DFT results

Calculations on beta-Ti3Au with HSE06+D3 yield a formation energy from the elements of -0.38 eV/atom.

Calculations on LiBa4Ga5Se12 [P-421c] (on the r2SCAN+rVV10 structure) with an optimally tuned hybrid with spin-orbit coupling yield a calculated bandgap of 3.51 eV.

Calculations on Na2SO3 [P-3] with HSE06+D3 yield a V/N of 12.5 Å3/atom. Experiment gives it a volume of 13.10 Å³/atom (diffraction).

Calculations on tetragonal MnPt [P4/mmm, #123] with PBE+D3 (remark: in its own antiferromagnetic order) yield a magnetic moment of 0.00 μB per atom.

With PET-OMat, harmonic, on a structure that the potential relaxed and DFT didn't, we obtain for cubic AlSb [F-43m, #216] (remark: without LO-TO splitting) a highest phonon wavenumber at q = 0 (without LO–TO splitting) of 304 1/cm. Experiment gives AlSb (F-43m) a highest zone-centre phonon of 319 cm⁻¹ (infrared reststrahlen reflectivity).

With optB88-vdW, we obtain for rock-salt LiBr [Fm-3m] a unit-cell edge length a of 5.471 Å. In experiments on LiBr (Fm-3m), a = 5.501 Å (298 K).

With DFT-HSE06, we obtain for BaTm2ZnO5 [Pnma] an ε_inf of 3.94.

With SCAN, we obtain for cyanospinel K2Zn(CN)4 a formation energy from the elements of -0.20 eV/atom. In experiments on it, the formation enthalpy is -100 kJ/mol (298 K).

With rVV10, we obtain for tetragonal PdSe [P42/mbc, #135] a formation energy from the elements of -0.28 eV/atom.

With DFT-HSE06, we obtain for alpha-PbAlO(BO3) a formation energy from the elements of -2.39 eV/atom.

With DFT-PBEsol, we obtain for Ba2YCu3O7 [Pmmm] a V/N of 12.9 Å3/atom. Experiment gives it a volume of 13.24 Å³/atom (diffraction).

With DFT-r2SCAN, we obtain for hexagonal Sc5Pb3 [P63/mcm, #193] a unit-cell edge length a of 8.509 Å and a lattice parameter c of 6.188 Å. Experiment gives it a = 8.467, c = 6.158 Å (diffraction).

Calculations on B27 FeB with HSE06+D3 yield a formation energy from the elements of -0.19 eV/atom. As measured, FeB (Pnma) has a formation enthalpy of -72.8 kJ/mol, or -0.377 eV/atom (orthorhombic, 298 K).

Calculations on tetragonal HfAg [P4/nmm, #129] with r²SCAN-L yield a V/N of 19.6 Å3/atom.

Calculations on hcp Mg [P63/mmc, #194] with revTPSS (remark: without LO-TO splitting) yield a highest phonon wavenumber at q = 0 (without LO–TO splitting) of 252 1/cm. Experiment gives Mg (P63/mmc) a highest zone-centre phonon of 7.23 THz (hcp, 290 K, Γ3+ mode, from force-constant fit to measured phonon data).

With BEEF-vdW, we obtain for Pb2VO2(SeO3)2Cl [P21] a V/N of 17.1 Å3/atom. Experiment gives it a volume of 15.75 Å³/atom (293 K, diffraction).

With SCAN, we obtain for sapphire (Al2O3) a longitudinal sound speed of 11.0 km s⁻¹, a transverse acoustic velocity of 6.49 km s⁻¹ and a T_Debye of 1049 K. When Al2O3 (R-3c) is measured, the longitudinal speed of sound is 10.84 km/s (corundum, isotropic polycrystalline average), the transverse speed of sound is 6.373 km/s (polycrystal, 298 K, ultrasonic interferometry) and the Debye temperature is 1035 K (α-Al2O3 (trigonal), single crystal, 300 K, from elastic constants, from Hill average moduli, resonance).

With revPBE+D3, we obtain for monoclinic TlGaSe2 (remark: D3 may have made this false; it relaxed far from the starting structure) a V/N of 28.2 Å3/atom. As measured, TlGaSe2 (C2/c) has a volume of 28.00 Å³/atom (diffraction).

With MACE-MPA-0 (a learned potential that was trained on PBE), at its own relaxed structure and not DFT's, we obtain for tetragonal La5Si3 [I4/mcm, #140] a V/N of 27.7 Å3/atom. When La5Si3 (I4/mcm) is measured, the volume is 28.05 Å³/atom (diffraction).

With DFT-HSE06, we obtain for CsCl-type YIr a formation energy from the elements of -0.76 eV/atom. Experiment gives it a formation enthalpy of -132 kJ/mol (powder, direct synthesis calorimetry at 1473 K).

Calculations on monoclinic NaSbS2 [C2/c, #15] (on the r2SCAN structure) with G0W0@PBE yield a calculated direct band gap of 1.82 eV. In experiments on NaSbS2 (alloy, Fm-3m), the smallest direct gap is 2.0 eV (film, optical absorption).

With SCAN, we obtain for monoclinic Ba(IO3)2·H2O [C2/c, #15] a unit-cell edge length a of 13.138 Å, a unit-cell edge length b of 7.976 Å, a lattice parameter c of 9.016 Å and a crystallographic angle β of 131.36 deg. Measurements on Ba(IO3)2·H2O (C2/c) find b = 7.981 Å (single crystal, 295 K, single-crystal X-ray diffraction, on the paper's own axes).

Calculations on A-La2O3 with r²SCAN0 yield a V/N of 16.3 Å3/atom. As measured, La2O3 (Ia-3) has a volume of 18.62 Å³/atom (diffraction).

With PBE+D3, we obtain for C15 NbCo2 [Fd-3m] a V/N of 12.3 Å3/atom. Experiment gives it a volume of 12.95 Å³/atom (diffraction).

Calculations on jamesonite (Pb4FeSb6S14) with vdW-DF3-opt2 yield a magnetic moment of 0.00 μB per atom.

Calculations on TbVO4 [I41/amd] with optB88-vdW yield a C33 of 308 GPa, a C44 of 45.7 GPa and a C66 of 15.9 GPa. Experimentally, TbVO4 (I41/amd) has a C66 of 13.1 GPa.

Calculations on Nd4InSbS9 [P43212] with HSEsol yield a unit-cell edge length a of 10.071 Å and a lattice parameter c of 27.680 Å. Measurements on it find a = 10.072, c = 27.829 Å (293 K, diffraction).

With DFT-PBEsol, we obtain for Lu2O3 [Ia-3] a C33 of 242 GPa, a C44 of 80.3 GPa and a C66 of 80.3 GPa.

With r²SCAN+D3, we obtain for La3Se4 [I-43d] a magnetic moment of 0.00 μB per atom.

Calculations on srebrodolskite (Ca2Fe2O5) with HSE06+D3 (remark: in its own antiferromagnetic order) yield a magnetic moment of 0.00 μB per atom.

Calculations on galena (PbS) [Fm-3m] with RPBE yield a longitudinal sound speed of 3.47 km s⁻¹, a transverse acoustic velocity of 2.00 km s⁻¹ and a T_Debye of 213 K. Experimentally, it has a longitudinal speed of sound of 3450 m/s (300 K, ultrasonic pulse-echo), a transverse speed of sound of 2.049 km/s (295 K, Voigt-Reuss-Hill average of measured elastic constants) and a Debye temperature of 227 K (cubic, single crystal).

Calculations on cubic ZnCr2O4 [Fd-3m, #227] (on the r2SCAN+U structure) with B3LYP yield a calculated direct band gap of 4.73 eV.